Calculated properties

Compound; Symmetry; System; Method; Remark; Result; measured
MoPdZn2; P4/mmm, tetragonal; -; r²SCAN; -; "D(E) averaged from about 0.2 eV below to about 0.2 eV above EF 0.464 states/eV per atom; ⟨vF⟩ 5.801 10⁵ m/s; Drude plasma energy ħω_p averaged over directions 6.029 eV; ħω_p,ab 6.210 eV; bare c-axis plasma frequency ωp,c 5.651 eV; bulk resistivity × MFP, directional mean 9.228 10⁻¹⁶ Ω m²"; -
ordered TiSi0.5Ge0.5; Cmmm, orthorhombic; -; DFT-LDA; -; V/N 14.5 Å³/atom; -
Mo3B4; Immm, orthorhombic; -; r²SCAN; -; V/N 9.6 Å³/atom; -
w-BN; P6_3mc, hexagonal; -4.5% strain applied along the [11-20] axis; r²SCAN; -; V/N 5.7 Å³/atom; unstrained BN (F-43m): volume = 5.91 Å³/atom (diffraction)
Sr2GaTaO6; I4/m, tetragonal; -; GGA-PBEsol; without LO-TO splitting; highest Γ-point phonon frequency 836 cm^-1; -
VMoAs2; P-3m1, trigonal; -; r²SCAN; -; "density 7.918 g/cm³; mean NN distance 2.502 Å; cell parameter a 3.299 Å; cell length c 6.603 Å; average distance from the As site to its 6 nearest neighbors 2.521 Å"; -
Zr4AsP; Imma; -; r²SCAN; -; P–neighbour distance averaged over the 9 closest atoms 2.827 Å; -
Sc6Pd3Li2Ag; Immm, orthorhombic; -; r²SCAN; -; "D(E) averaged from about 0.4 eV below to about 0.4 eV above EF 0.726 states/eV per atom; maximum phonon frequency at Γ (simulation cell) 376.2 cm^-1; formation energy referenced to the Fm-3m phases of Sc2PdAg and Sc2PdLi -3.326 meV/atom"; -
LaAuS2; R-3m, rhombohedral; -; r²SCAN; -; harmonic mean of the directional hole effective masses 0.668 m_e; -
Hg2Zn3Se4Te; R3m; -; GGA-PBEsol; -; incompressibility 54 GPa; -
ordered Hf0.5Zr0.5GeO4; I-4m2, tetragonal; under biaxial strain of +0.8% in the (100) plane; r²SCAN; -; "lowest Γ-point phonon frequency excluding acoustic modes (imaginary reported as negative) 122.1 cm^-1; κl,avg (300 K) 10.46 W/(m K); κ_lat ⊥ c at 300 K 10.08 W/(m K); c-axis κ_lat at 300 K 11.22 W/(m K); Tr(κL)/3 at 300 K with zero isotopic mass variance 10.55 W/(m K)"; -
MgTlAlSeTe3; P1, triclinic; -; TM; -; harmonic mean of the directional hole effective masses 0.254 m_e; -
MnZnSe2; P-4m2, tetragonal; -; DFT-LDA; "not the ground state; without LO-TO splitting"; highest Γ-point phonon frequency 247 cm^-1; -
YBiS2Se; P2/m, monoclinic; -; r²SCAN+D3(BJ); doubtful; harmonic mean of the directional hole effective masses 1.139 m_e; -
Y2CuSn; P4/mmm, tetragonal; -; r²SCAN; -; V/N 24.0 Å³/atom; -
TiSiC2; P6_3mc, hexagonal; -; GGA-PBEsol; doubtful; "⟨ε∞⟩ 15.13; κl,avg (300 K) 74.87 W/(m K); κ_lat ⊥ c at 300 K 89.89 W/(m K); c-axis κ_lat at 300 K 44.83 W/(m K); Tr(κL)/3 at 300 K with zero isotopic mass variance 79.90 W/(m K); long-wavelength refractive index n∞ averaged over polarisation directions 3.889"; -